DFT results

hybrid DFT (HSE06) predicts that HfV4O6 (Pnma) has a volume of 10.9 Å³ per atom.
r2SCAN+U gives BaCo2GeO6 (I4/mmm) a volume of 13.6 Å³ per atom.
DFT-PBEsol gives TiCr2Ga (Fm-3m) a volume of 13.4 Å³ per atom.
r2SCAN+rVV10 predicts that tungsten ditelluride (WTe2) (Pnnm) has a volume of 23.8 Å³ per atom.
r2SCAN+rVV10 gives AuRuF7 (P21) a volume of 14.0 Å³ per atom.
DFT (r2SCAN) predicts that HfAgSn2 (I4/mmm) has a volume of 21.3 Å³ per atom.
DFT (r2SCAN) predicts that Sc2VFe3 (P6_3/mmc) has a volume of 15.3 Å³ per atom.
r2SCAN+rVV10 predicts that MgV2Se4 (C2/m) has a volume of 20.3 Å³ per atom.
r2SCAN+U predicts that ZrTiO3 (P212121) has a volume of 12.1 Å³ per atom.
r2SCAN+rVV10 predicts that CuMnVSe4 (P4_122) has a volume of 19.8 Å³ per atom.
r2SCAN+rVV10 predicts that Ni2ZnAs2 (P3m1) has a volume of 14.2 Å³ per atom.
DFT (r2SCAN) predicts that Ni2Pd6B (Fm-3m) has a volume of 13.7 Å³ per atom.
r2SCAN+U predicts that Ba2ZnCoO4 (Pmma) has a volume of 15.5 Å³ per atom.
r2SCAN+rVV10 gives B2O2S (P1) a volume of 13.6 Å³ per atom.
r2SCAN+U gives trititanium pentoxide (Ti3O5) (P-1) a volume of 10.9 Å³ per atom. Experiment gives Ti3O5 (Cmcm) a volume of 10.77 Å³/atom (diffraction).
r2SCAN+rVV10 predicts that Hg7BeSe8 (P-42m) has a volume of 27.1 Å³ per atom.
r2SCAN+U gives Cu2CoScO5 (Pc) a volume of 10.8 Å³ per atom.
r2SCAN+rVV10 gives chalcopyrite-type LiPN2 a volume of 9.2 Å³ per atom. Experimentally, LiPN2 (I-42d) has a volume of 9.31 Å³/atom (diffraction).
r2SCAN+U predicts that CuFe2O2F4 (P4_2nm) has a volume of 11.1 Å³ per atom.
r2SCAN+rVV10 predicts that Ni2MoS5 (P3m1) has a volume of 16.5 Å³ per atom.
DFT (r2SCAN) gives MnAl2Sn (P1) a volume of 19.7 Å³ per atom.
r2SCAN+rVV10 predicts that Y2Ni2S5 (P3) has a volume of 20.4 Å³ per atom.
r2SCAN+U gives MgNiZrO4 (P2) a volume of 10.8 Å³ per atom.
DFT (r2SCAN) predicts that Ca3Zr4As3 (P4/nmm) has a volume of 23.4 Å³ per atom.
DFT (r2SCAN) predicts that AlSbF8 (C2/m) has a volume of 13.0 Å³ per atom.
DFT (r2SCAN) gives RbNdTa2O6 (P4/mmm) (spin-unpolarized) a volume of 13.2 Å³ per atom.
DFT (r2SCAN) predicts that Sr3AuPO2 (P4mm) has a volume of 24.4 Å³ per atom.
DFT (r2SCAN) gives ordered AlTa0.125Nb0.875O4 (P2) a volume of 10.0 Å³ per atom.
r2SCAN+rVV10 predicts that CuPtMo2S6 (P3m1) has a volume of 17.4 Å³ per atom.
DFT (r2SCAN) predicts that BaY2SnSe6 (P-62m) has a volume of 33.4 Å³ per atom.
r2SCAN+U+rVV10 gives Cu3Si4CO12F2 (P-1) a volume of 12.1 Å³ per atom.
r2SCAN+rVV10 predicts that Mg2SnS4 (I-42d) has a volume of 21.3 Å³ per atom.